compound	space group	system	functional	result	experiment
Mn$_2$FeGe$_3$	P3, trigonal	-	r2SCAN	net magnetic moment μ 0.00 μ_B/atom	-
MgZnSi$_2$P$_4$	I$\bar{4}$, tetragonal	-	the study of doping limits (r²SCAN, against HSE06's band edges)	n-type doping limit (E$_{CBM}$ − E$_F$) -0.15 eV; VBM-referenced Fermi energy at the hole-doping limit 0.51 eV; larger of the doping-limit offsets E$_C$ − E$_{lim}$(n) and E$_{lim}$(p) − E$_V$ 0.51 eV	-
Zr$_8$N$_7$	C2/m, monoclinic	-	PBEsol	ρ 7.27 g/cm^3; decomposition energy ΔE$_d$ (compound minus competing phases) -1 meV atom⁻¹; DOS at E$_F$ 0.29 per eV per atom	-
Lu$_2$RuSn$_2$	C2/m, monoclinic	-	r2SCAN	average volume per atom 23.0 Å3/atom	-
YAg$_2$ (1 1 2) surface	I4/mmm, tetragonal	-	r2SCAN	WF 2.97 eV	-
Ca$_3$Mo$_2$O$_7$	Cmc2$_1$, orthorhombic	-	r²SCANh	maximum atomic magnetic moment μ$_{max}$ 0.97 μB; magnetisation μ$_{0M}$ 0.00 T; lowest energy among non-FM spin configurations, referenced to FM -108 meV per magnetic atom	-
rocksalt calcium sulfide	-	-	r²SCAN+rVV10	formation energy from the elements -2.48 eV/atom	formation enthalpy = -114.3 kcal/mol (298 K)
Na$_2$MnSnO$_4$	P2/m, monoclinic	-	r²SCAN+U	average volume per atom 11.9 Å3/atom	-
SrPd$_3$O$_4$	Pm$\bar{3}$n, cubic	-	r2SCAN	theoretical energy band gap 0.00 eV	band gap = 0.22 eV (cubic NaPt3O4-type, ceramic, transport measurements)
Pb$_{15}$RuTe$_{24}$	P1, triclinic	-	r²SCAN+rVV10	formation energy from the elements -0.28 eV/atom	-
Mn$_3$O$_2$F$_4$	P4$_2$/mnm, tetragonal	-	r²SCAN+U	ρ 4.25 g/cm^3; decomposition energy ΔE$_d$ (compound minus competing phases) 30 meV atom⁻¹	-
Hf$_3$GeO$_8$	I$\bar{4}$2m, tetragonal	-	derived from HSE06, and from the study of self-trapping (r²SCAN, with the carrier's self-interaction removed), with any spin-orbit correction	theoretical bandgap with any SOC correction, minus the depth of the hole polaron level 4.84 eV	-
Zn$_4$BeS$_5$ (1 2 0) surface	I$\bar{4}$, tetragonal	-	r2SCAN	VBM depth below vacuum 6.41 eV	-
C2Te2F6	P21/c	-	r²SCAN+rVV10	B$_0$ 10 GPa	-
Cd2Ta2O7	C2/m	(111) surface	r2SCAN	surface energy σ 0.87 J/m2	-
Hf$_2$Ti$_3$C$_4$	C2/m, monoclinic	-	r2SCAN	E$_{surf}$ for the lowest-energy termination of the most easily formed face in the C-rich limit 2.34 J/m2	-